DFT results

GGA-PBE predicts that a freestanding sheet of CdPbBr4 (-0.5% equibiaxial in-plane strain) has a conduction-band effective mass of 0.53 m_e.

GGA-PBE gives B2 RuAl in Pm-3m an a-axis length of 3.003 angstrom, a theoretical density of 7.849 g cm⁻³, a ⟨dNN⟩ of 2.601 angstrom, a minimum distance from Ru to its nearest neighbors of 2.601 angstrom and a maximum first-shell bond length around ruthenium of 2.601 angstrom. As measured, it has a = 2.992 Å (quoted from Fleischer et al.) and a density of 7.87 g/cm³ (CsCl type (B2), theoretical density).

GGA-PBE predicts that YIn2N3 in P-3m1 has a lowest zone-center optical phonon frequency (negative if imaginary) of 92.99 cm-1.

GGA-PBEsol predicts that monoclinic GaIn2N3 in Cm (remark: doubtful: the gap is so narrow that the bands may be crossed or inverted) has a calculated lowest direct band-gap energy E_dir of 0.145 eV.

GGA-PBE gives orthorhombic Au2Cs2Br5Cl in Fmm2 ((001) in-plane biaxial strain of -1.5%) an a-axis length of 10.96 angstrom, a cell parameter along the b axis of 11.59 angstrom, a c of 11.28 angstrom, a theoretical density of 5.077 g cm⁻³, a ⟨dNN⟩ of 2.749 angstrom and a minimum distance from Cs to its nearest neighbors of 3.954 angstrom.

HSE06@PBE gives Ga3AlAs4 in Cm (-4.5% biaxial strain in the (010) plane) a calculated lowest direct band-gap energy E_dir of 1.006 eV. Measurements on Ga0.75Al0.25As (alloy, F-43m) find a band gap of 1.81 eV (film, 300 K, direct, reflectivity).

DFT-LDA gives rhombohedral MnCd4S5 in R3m ((0001) in-plane biaxial strain of -1%) a magnetization M of 0.5 μ_B/atom.

optB88-vdW predicts that tetragonal PtRh in P4/mmm has a DOS near EF (about ±0.2 eV) of 1.882 states/eV per atom.

GGA-PBEsol gives orthorhombic TiSi2O6 in C222 a cell volume per atom of 16 Å³ per atom.

GGA-PBEsol gives Sn in Fm-3m a bulk modulus B of 56 GPa. As measured, Sn (β, I41/amd) has a bulk modulus of 58.2 GPa (293 K).

r²SCAN gives trigonal ZnCdTe2 in P3m1 a stiffness matrix element C33 of 87.95 GPa, a stiffness matrix element C44 of 15.28 GPa, a ν_VRH of 0.317, a longitudinal wave velocity of the polycrystalline aggregate of 3.460 km s⁻¹, a vt (polycrystal) of 1.791 km s⁻¹ and a Debye temperature (elastic) of 188.8 K.

GGA-PBEsol gives cubic K in Fm-3m (remark: doubtful: the k-mesh, or the interpolation on it, may be too coarse) a DOS near EF (about ±0.2 eV) of 0.763 states/eV per atom and an average Fermi velocity of 8.048 10⁵ m/s.

DFT-LDA gives orthorhombic NiCoFe2 in Pmmm (uniaxial strain ε = -1% along [010]) a magnetization M of 1.2 μ_B/atom.

GFN1-xTB (tight binding) gives monoclinic Ga3SbN4 in Cm (remark: without LO-TO splitting) a highest phonon wavenumber at q = 0 (without LO–TO splitting) of 600 cm-1.

vdW-DF-cx predicts that tetragonal GeBiGaS4 in I-4m2 (under 1 GPa) has a DOS near EF (about ±0.2 eV) of 0.113 states/eV per atom.

PBE+D3(BJ) predicts that trigonal VHfS4 in P-3m1 ((0001) in-plane biaxial strain of +2%) has a DOS near EF (about ±0.4 eV) of 0.423 states/eV per atom, a near-EF spin polarization of 79.81 %, a max. atomic spin moment ms of 1.161 μB and a mean in-plane stress σ∥ (positive = tensile) of 3.031 GPa.

HSE06@PBE predicts that Ca2BiNbO6 in Pmm2 has a calculated lowest direct band-gap energy E_dir of 3.138 eV.

GGA-PBEsol gives InAl3N4 in P3m1 (-1.2% uniaxial strain along [0001]) a lowest zone-center optical phonon frequency (negative if imaginary) of 93.78 cm-1.

PET-OMat-S (machine-learned potential) gives Cr3Fe3GaBi in Pm a lowest zone-center optical phonon frequency (negative if imaginary) of 59.65 cm-1.

DFT-LDA gives trigonal Ge2Ga2S5 in P-3m1 a formation energy of -0.5 eV/atom.

PET-OMAD-S (machine-learned potential) gives rhombohedral HgRb4P2 in R-3m a cell volume per atom of 39 Å³ per atom.

RPBE gives PtCoB2 in I-4m2 a DOS near EF (about ±0.2 eV) of 0.291 states/eV per atom.

MS2 gives cubic perovskite AlLaO3 (uniaxial strain ε = -2% along [001]) an E_strain of 4.313 meV/atom and a uniaxial stress σ (positive in tension) of -6.290 GPa.

r²SCAN+D3(BJ)-ATM gives monoclinic GaInCu2O4 in C2/m (remark: doubtful) a hole effective mass (harmonic mean over directions) of 2.909 m_e.

GGA-PBEsol gives rhombohedral GaIn3O6 in R3 ((0001) in-plane biaxial strain of -1.6%) a cell volume per atom of 12 Å³ per atom.

DFT-LDA gives rhombohedral Cr2S3 in R-3 (uniaxial strain ε = +1.6% along [0001]) a max. atomic spin moment ms of 2.042 μB, an E_strain of 1.098 meV/atom and a uniaxial stress σ (positive in tension) of 1.498 GPa. Measurements on unstrained Cr2S3 (β, R-3) find an ordered moment of 1.36 μB (for Cr, 4.2 K, Cr II site).

GGA-PBE predicts that LuGaYN3 in Imm2 (remark: doubtful) has a hole effective mass (harmonic mean over directions) of 0.497 m_e.

HSE predicts that cubic Cr2CuO4 in Fd-3m has a calculated energy band gap of 0.0 eV.

PBEsol0 predicts that stannite Cu2CdGeSe4 in I-42m (-1.2% biaxial strain in the (001) plane) has a calculated energy band gap of 1.2 eV. Experimentally, unstrained Cu2CdGeSe4 (α, stannite type, I-42m) has a band gap of 1.29 eV.

PET-OMAD-S (machine-learned potential) gives trigonal HgCd4S5 in P3m1 a stiffness matrix element C44 of 13.71 GPa.

PET-OMAD-S+D3(BJ) (machine-learned potential) predicts that cubic ZrHfBa2O6 in Fm-3m (uniaxial strain ε = +3% along [110]) has a cell volume per atom of 14 Å³ per atom.

vdW-DF-cx gives rhombohedral HfSi3C3Sn in R3m a DOS near EF (about ±0.2 eV) of 0.292 states/eV per atom.